{"formula": "D022 zirconium trialuminide", "sg": "I4/mmm, No. 139", "xc": "r2SCAN", "ΔE_f [eV atom⁻¹]": -0.5, "measured": "ZrAl3 (D023 tetragonal (tI16), I4/mmm): formation enthalpy -206.4 kJ/mol, or -0.5348 eV/atom (298 K, solution calorimetry in liquid Al)"}
{"formula": "SrSi2", "sg": "P6/mmm", "xc": "PBE", "ΔE_f [eV atom⁻¹]": -0.3, "measured": "SrSi2 (I41/amd): formation enthalpy -120.9 kJ/mol (298 K, Knudsen effusion mass spectrometry and weight loss)"}
{"formula": "SnSe2", "sg": "P42/nmc", "xc": "r2SCAN+rVV10", "ΔE_f [eV atom⁻¹]": -0.4, "measured": "SnSe2 (P-3m1): formation enthalpy -121.34 kJ/mol, or -0.41919 eV/atom"}
{"formula": "IrLi", "sg": "P-6m2, No. 187", "xc": "r2SCAN", "ΔE_f [eV atom⁻¹]": -0.3}
{"formula": "Ca7Pd2Sr", "sg": "P4mm, No. 99", "xc": "r2SCAN", "ΔE_f [eV atom⁻¹]": -0.3}
{"formula": "K2Lu3O(PO4)3", "sg": "P63/m", "xc": "r2SCAN", "ΔE_f [eV atom⁻¹]": -3.1}
{"formula": "AlSi2Y2", "sg": "P4/mbm, No. 127", "xc": "r2SCAN", "ΔE_f [eV atom⁻¹]": -0.8}
{"formula": "GaHf3", "sg": "P63/mmc, No. 194", "xc": "r2SCAN", "ΔE_f [eV atom⁻¹]": -0.2}